First-principles data

formula, symmetry, theory, volume after relaxation with a machine-learning interatomic potential instead of DFT [Å³/atom], energy of formation ΔEf from a machine-learned interatomic potential at the geometry optimized with that potential rather than DFT [eV atom⁻¹], "machine-learned force field energy above the hull of competing phases (MLFF-optimised geometry, not optimised by DFT) [meV per atom]", experiment
K2LiF3, No. 71, "a learned potential, on a structure that the potential relaxed and DFT didn't", 15.35, -2.953, 79, -
Pd4Cu4Zn, No. 139, "a learned potential, on a structure that the potential relaxed and DFT didn't", 13.19, -0.222, 76, -
HfTa2W2N3, No. 139, "a learned potential, on a structure that the potential relaxed and DFT didn't", 12.23, -1.024, 92, -
MgZr3Tc8, No. 156, "a learned potential, on a structure that the potential relaxed and DFT didn't", 16.67, -0.203, 38, -
PbZr2O2, I4/mmm, "a learned potential, on a structure that the potential relaxed and DFT didn't", 15.84, -2.308, 120, -
Li2Pd, Fm-3m, "a learned potential, on a structure that the potential relaxed and DFT didn't", 17.36, -0.087, 260, Li2Pd (P6/mmm): volume = 14.02 Å³/atom (diffraction)
ScAlSi, No. 63, "a learned potential, on a structure that the potential relaxed and DFT didn't", 17.29, -0.467, 123, -
NiCuAl3, No. 63, "a learned potential, on a structure that the potential relaxed and DFT didn't", 14.13, -0.410, 13, -
La4Sb3, No. 139, "a learned potential, on a structure that the potential relaxed and DFT didn't", 33.29, -1.252, 35, "La4Sb3 (I-43d): volume = 31.89 Å³/atom (diffraction), formation enthalpy = -832.1 kJ/mol (300 K, direct-reaction isoperibol calorimetry)"
Sc12N5S6, No. 162, "a learned potential, on a structure that the potential relaxed and DFT didn't", 14.88, -1.970, 48, -
In3Se4, P-3m1, "a learned potential, on a structure that the potential relaxed and DFT didn't", 28.17, -0.567, 96, -
LaV3N5, No. 63, "a learned potential, on a structure that the potential relaxed and DFT didn't", 10.35, -0.952, 228, -
Sc2NS, No. 227, "a learned potential, on a structure that the potential relaxed and DFT didn't", 14.12, -2.054, 53, -
Ca3CN3, No. 156, "a learned potential, on a structure that the potential relaxed and DFT didn't", 18.75, -0.771, 102, -
ordered Sn0.9Ge0.1, No. 1, "a learned potential, on a structure that the potential relaxed and DFT didn't", 35.42, 0.137, 137, -
Y2SbTe2, P4/nmm, "a learned potential, on a structure that the potential relaxed and DFT didn't", 28.31, -1.442, 56, -
Mg3O2, No. 164, "a learned potential, on a structure that the potential relaxed and DFT didn't", 11.48, -2.312, 187, -
YC, No. 12, "a learned potential, on a structure that the potential relaxed and DFT didn't", 18.89, -0.363, 100, -
NbVNi, No. 127, "a learned potential, on a structure that the potential relaxed and DFT didn't", 14.20, -0.068, 100, -
MgSb2, I4122, "a learned potential, on a structure that the potential relaxed and DFT didn't", 30.12, -0.237, 38, -
NbCu, P4/nmm, "a learned potential, on a structure that the potential relaxed and DFT didn't", 15.13, 0.170, 170, -
LiRh2SnSi2, No. 194, "a learned potential, on a structure that the potential relaxed and DFT didn't", 14.44, -0.569, 103, -
Sc5O4, No. 87, "a learned potential, on a structure that the potential relaxed and DFT didn't", 12.17, -2.808, 134, -
W2IrB6, Cmcm, "a learned potential, on a structure that the potential relaxed and DFT didn't", 9.28, -0.293, -18, -
La2Ga2As, No. 166, "a learned potential, on a structure that the potential relaxed and DFT didn't", 25.62, -1.165, 13, -
Y4C5, No. 55, "a learned potential, on a structure that the potential relaxed and DFT didn't", 15.78, -0.476, 0.0, -
FeBe3B2, No. 115, "a learned potential, on a structure that the potential relaxed and DFT didn't", 8.35, 0.033, 196, -
RbNaAl2C4N8, No. 18, "a learned potential, on a structure that the potential relaxed and DFT didn't", 11.88, -0.497, 61, -
Ag2SiO3, P63/m, "a learned potential, on a structure that the potential relaxed and DFT didn't", 16.53, -1.573, 64, Ag2SiO3 (P212121): volume = 13.35 Å³/atom (diffraction)
TaWC2, No. 160, "a learned potential, on a structure that the potential relaxed and DFT didn't", 10.73, -0.310, 153, -
Cu2ZnAl, No. 164, "a learned potential, on a structure that the potential relaxed and DFT didn't", 13.72, -0.127, 41, -
Ho2BeAl2B7, No. 38, "a learned potential, on a structure that the potential relaxed and DFT didn't", 10.30, -0.411, 94, -